Calculated properties

At the PBEsol level, MnFe3Al2 [Cmmm] (P = 8 GPa) shows an average volume per atom of 11 A^3/atom. At the PBEsol level, Au8Zn2In [C2/m] shows an average volume per atom of 17 A^3/atom. At the r2SCAN level, Hg4SSe3 [C2/m] shows an average volume per atom of 23 A^3/atom. According to vdW-DF, bismuth sulfide [R-3m] (P = 2 GPa) has an average volume per atom of 26 A^3/atom. Experimentally, Bi2S3 (Pnma) at ambient pressure has a volume of 25.35 Å³/atom (diffraction). According to MACE-MPA-0 (machine-learned potential), PbZn3S3Te [R3m] has an average volume per atom of 25 A^3/atom. According to PET-MAD-S 1.6 (machine-learned potential), Au5Zn3 [P4/mmm] (+1.5% equibiaxial strain in (001)) has an average volume per atom of 16 A^3/atom. According to rVV10, C9H11NO3 [P1] (P = 2 GPa) has an average volume per atom of 8 A^3/atom. In experiments on C9H11NO3 (P1) at ambient pressure, the volume is 9.32 Å³/atom (173 K, diffraction). According to MACE-MPA-0 (machine-learned potential), Ca5BiPO2 [Cm] has an average volume per atom of 23 A^3/atom. At the HSE06+D3 level, CB4Cl6O [R3m] shows an average volume per atom of 23 A^3/atom. Experimentally, it has a volume of 22.69 Å³/atom (292 K, diffraction). According to PET-OMat-S (machine-learned potential), HfMo3N2 [P4mm] has an average volume per atom of 13 A^3/atom. At the HSE12s level, MnFe8Co3Pd4 [P4mm] (remark: doubtful: it relaxed to a cell whose proportions differ from the given one's by over 8%) shows an average volume per atom of 14 A^3/atom. At the LAK level, PtAsS [P213] shows an average volume per atom of 19 A^3/atom. At the r2SCAN level, Hf12Te3S [P1] (+3.6% equibiaxial strain in (001)) shows an average volume per atom of 22 A^3/atom. According to LDA, NbGe7C8 [P3m1] has an average volume per atom of 12 A^3/atom. At the PBEsol level, Ti4Ru5Al [P4/mmm] shows an average volume per atom of 14 A^3/atom. At the HSE06 level, AlIn2GaP3Sb [Pm] shows an average volume per atom of 25 A^3/atom.